| Formula | Space group | System | Functional | Remark | Result | measured |
|---|---|---|---|---|---|---|
| YPtAu$_{2}$ | No. 119 | neutral vacancy on the platinum sublattice (V$_{Pt}$), 36-atom cell, from the pure elements | PBEsol | - | defect formation enthalpy ΔH$_{f}$ 1.46 eV | - |
| MnBiO4 | I41/amd | - | HLE16 | - | magnetic moment per atom 0.33 μ_B/atom | - |
| (100) ZnTe surface | No. 136 | 18.5 Å film | r2SCAN | - | calculated smallest valence-to-conduction band gap at the same k-point 2.107 eV | bulk ZnTe (F-43m): band gap = 2.26 eV |
| Tl$_{2}$MnBr$_{4}$Cl$_{2}$ | No. 139 | - | vdW-DF-cx | doubtful: it includes the strain energy of another functional's geometry | energy relative to the composition-weighted average of Tl$_{2}$MnBr$_{6}$ and Tl$_{2}$MnCl$_{6}$ in their Fm-3m forms 1.056 meV per atom | - |